Computed values

Within DFT (r2SCAN), Lu$_2$WO$_6$ (P2$_1$2$_1$2$_1$, No. 19) is found to have a maximum longitudinal piezoelectric modulus e of 0.31 C/m2, a maximum longitudinal piezoelectric strain coefficient of 2.2 pC/N, a max. shear d coefficient of 10.2 pC/N, a magnitude of the piezoelectric charge constant under hydrostatic pressure of 0.0 pC/N, a maximum longitudinal piezoelectric voltage coefficient of 13.8 mV m/N and a maximum thickness-mode electromechanical coupling coefficient k_t² of 0.2 %.
Ba$_4$PbCl$_{10}$ (R$\bar{3}$m, No. 166) was studied in r2SCAN+rVV10, where its average on-site force constant of Ba equals 73 N/m, its average on-site force constant of Pb equals 43 N/m and its average on-site force constant of Cl equals 46 N/m.
La$_2$Te$_4$SeS (Amm2, No. 38) (300 K) was studied in r2SCAN+rVV10, where its frequency at 50% cumulative lattice thermal conductivity equals 67 cm⁻¹ and its frequency at 90% cumulative lattice thermal conductivity equals 118 cm⁻¹.
antifluorite Na$_2$Te was studied in r2SCAN+rVV10, where its formation energy from the elements equals -1.1 eV per atom. Experimentally, it has a formation enthalpy of -334.7 kJ/mol (cubic, 298 K).
Within r2SCAN+SOC, conduction electrons in epsilon-VO(PO$_4$) (Cc, No. 9) is found to have a Seebeck coefficient at 600 K and a carrier concentration of 1e+18 cm⁻³ of -772 μV/K, a Seebeck coefficient at 600 K and a carrier concentration of 1e+19 cm⁻³ of -574 μV/K, a Seebeck coefficient at 600 K and a carrier concentration of 1e+20 cm⁻³ of -377 μV/K and a Seebeck coefficient at 600 K and a carrier concentration of 1e+21 cm⁻³ of -193 μV/K.
Within r2SCAN+U and HSE06, Cu$_2$CoF$_6$ (C2/m, No. 12) is found to have a wavenumber of the highest-lying longitudinal polar phonon of 691 cm⁻¹.
Within HSE06+SOC, electrons in Ca2Ta2O7 (Fd-3m) is found to have a Seebeck coefficient at 900 K and a carrier concentration of 1e+18 cm⁻³ of -736 μV/K, a Seebeck coefficient at 900 K and a carrier concentration of 1e+19 cm⁻³ of -538 μV/K, a Seebeck coefficient at 900 K and a carrier concentration of 1e+20 cm⁻³ of -342 μV/K and a Seebeck coefficient at 900 K and a carrier concentration of 1e+21 cm⁻³ of -161 μV/K.
Within HSE06+SOC, conduction electrons in PdGeS (Pca2$_1$, No. 29) is found to have a max. power factor/τ (T = 300 K) of 6.5 ×10¹⁰ W/(m K² s), a max. power factor/τ (T = 600 K) of 23 ×10¹⁰ W/(m K² s) and a max. power factor/τ (T = 900 K) of 47 ×10¹⁰ W/(m K² s).
Within DFT (r2SCAN), La$_2$Cu$_2$O$_2$SeS (P4mm, No. 99) (remark: signs depend on the cell's orientation) is found to have a piezoelectric strain constant d15 of 4.3 pC/N, a piezoelectric strain constant d31 of 0.3 pC/N and a piezoelectric strain constant d33 of 1.0 pC/N.
Within DFT (r2SCAN), Li$_2$SO$_4$·H$_2$O (P2$_1$, No. 4) is found to have an E_above_hull of 0.0 meV/atom, an E$_{coh}$ of 4.24 eV per atom and a crystallographic density D$_x$ of 2.08 g/cm^3. Measurements on it find a density of 2.06 g/cm³ (given as specific gravity).
Conduction electrons in Mg$_2$SiO$_4$ (Cmc2$_1$, No. 36) was studied in HSE06+SOC, where its Seebeck coefficient at 900 K and a carrier concentration of 1e+18 cm⁻³ equals -513 μV/K, its Seebeck coefficient at 900 K and a carrier concentration of 1e+19 cm⁻³ equals -317 μV/K and its Seebeck coefficient at 900 K and a carrier concentration of 1e+20 cm⁻³ equals -139 μV/K.
KCoO2 (P4/nmm) was studied in r2SCAN+U, where its mean atomic volume equals 14 Å³ per atom. Measurements on KCoO2 (P4/nmm) find a volume of 14.36 Å³/atom (diffraction).
Ba2MnNbO6 (I4/mmm) was studied in r2SCAN+U, where its calculated E$_g$ (direct) equals 1.31 eV.
Ag5BiF8 (I-4m2) was studied in r2SCAN+SOC (remark: The holes are so heavy that they may hop rather than move in bands, which the calculation assumes), where its a-axis Seebeck coefficient α$_a$ (undoped, T = 900 K) equals -874 μV/K and its undoped thermopower at 900 K with ∇T along c equals -609 μV/K.
Within DFT (r2SCAN), RhIn$_3$ (P4$_2$/mnm, No. 136) is found to have a combined compliance S11 + S12 (0 K) of 6.67 1/TPa, an elastic compliance constant s$_{13}$ at T = 0 K of -3.67 1/TPa and an elastic compliance constant s$_{33}$ at T = 0 K of 13.2 1/TPa.
Conduction electrons in Ge$_2$S$_3$ (Pnma, No. 62) was studied in r2SCAN+SOC (remark: The undoped crystal's own electrons and holes change the coefficient by 10 μV/K or more up to 10¹⁸ per cm³ at 600 K and up to 10¹⁹ at 900 K, and the second set's often at heavier doping and lower temperature too. Those values hang on the gap, and on giving electrons and holes the same relaxation time. r2SCAN usually makes a gap too narrow. HSE06 gives these bands a gap of 0.99 eV), where its Seebeck coefficient at 900 K and a carrier concentration of 1e+18 cm⁻³ equals -116 μV/K, its Seebeck coefficient at 900 K and a carrier concentration of 1e+19 cm⁻³ equals -273 μV/K, its Seebeck coefficient at 900 K and a carrier concentration of 1e+20 cm⁻³ equals -310 μV/K and its Seebeck coefficient at 900 K and a carrier concentration of 1e+21 cm⁻³ equals -123 μV/K.
Within r2SCAN+SOC, p-type transport in Ca$_5$Si$_2$N$_6$ (C2/m, No. 12) is found to have a Seebeck coefficient at 600 K and a carrier concentration of 1e+18 cm⁻³ of 713 μV/K, a Seebeck coefficient at 600 K and a carrier concentration of 1e+19 cm⁻³ of 515 μV/K, a Seebeck coefficient at 600 K and a carrier concentration of 1e+20 cm⁻³ of 318 μV/K and a Seebeck coefficient at 600 K and a carrier concentration of 1e+21 cm⁻³ of 134 μV/K.
Within DFT (r2SCAN), CuGaRhO4 (P4122) is found to have a root-mean-square displacement of Cu along one axis at 298 K of 0.105 Å, a root-mean-square displacement of Ga along one axis at 298 K of 0.068 Å, a root-mean-square displacement of Rh along one axis at 298 K of 0.056 Å and a root-mean-square displacement of O along one axis at 298 K of 0.071 Å.
FeIrBr$_6$ (P$\bar{3}$1c, No. 163) (300 K) was studied in r2SCAN+U+rVV10, where its phonon thermal conductivity along the a axis equals 3.7 W m-1 K-1, its LTC along the b-axis equals 3.7 W m-1 K-1 and its phonon thermal conductivity parallel to c equals 0.77 W m-1 K-1.
Within r2SCAN+rVV10, NaCl·2H2O (P21/c) is found to have an rms displacement of H along the a axis at 298 K of 0.215 Å, an rms displacement of H along the b axis at 298 K of 0.231 Å, a H c-axis RMS displacement at 298 K of 0.227 Å, an rms displacement of Cl along the a axis at 298 K of 0.159 Å, an rms displacement of Cl along the b axis at 298 K of 0.170 Å and a Cl c-axis RMS displacement at 298 K of 0.155 Å.
Within r2SCAN+rVV10, Ba$_3$Sr$_3$As$_4$P$_2$ (P$\bar{6}$2m, No. 189) (remark: without LO-TO splitting) is found to have a highest phonon wavenumber at q = 0 (without LO–TO splitting) of 363 cm⁻¹.
BaSrW$_2$O$_8$ (I$\bar{4}$m2, No. 119) was studied in DFT (r2SCAN), where its maximum longitudinal piezoelectric modulus e equals 0.05 C/m2, its maximum longitudinal piezoelectric strain coefficient equals 1.4 pC/N, its max. shear d coefficient equals 3.6 pC/N, its magnitude of the piezoelectric charge constant under hydrostatic pressure equals 0.0 pC/N, its maximum longitudinal piezoelectric voltage coefficient equals 23.6 mV m/N and its maximum thickness-mode electromechanical coupling coefficient k_t² equals 0.0 %.
La$_4$TiO$_4$Se$_4$ (C2/m, No. 12) was studied in r2SCAN+SOC (remark: The undoped crystal's own electrons and holes change the coefficient by 10 μV/K or more up to 10¹⁸ per cm³ at 600 K and up to 10¹⁹ at 900 K, and the second set's often at heavier doping and lower temperature too. Those values, of which some even have their sign reversed, hang on the gap, and on giving electrons and holes the same relaxation time. r2SCAN usually makes a gap too narrow. HSE06 gives these bands a gap of 1.42 eV), where its conductivity-to-relaxation-time ratio (undoped, most conductive direction, 600 K) equals 0.017 ×10¹⁸ per Ω m s, its conductivity-to-relaxation-time ratio (undoped, most conductive direction, 900 K) equals 0.33 ×10¹⁸ per Ω m s, its σ$_2$/τ (undoped, 600 K) equals 0.0063 ×10¹⁸ per Ω m s, its σ$_2$/τ (undoped, 900 K) equals 0.092 ×10¹⁸ per Ω m s, its lowest principal conductivity over scattering time at 600 K without doping equals 0.00061 ×10¹⁸ per Ω m s and its lowest principal conductivity over scattering time at 900 K without doping equals 0.0094 ×10¹⁸ per Ω m s.
Within r2SCAN+U, Cs$_2$NaVF$_6$ (C2/m, No. 12) is found to have an rms displacement of V along the a axis at 298 K of 0.096 Å, an rms displacement of V along the b axis at 298 K of 0.095 Å, a V c-axis RMS displacement at 298 K of 0.093 Å, an rms displacement of F along the a axis at 298 K of 0.134 Å, an rms displacement of F along the b axis at 298 K of 0.132 Å and a F c-axis RMS displacement at 298 K of 0.134 Å.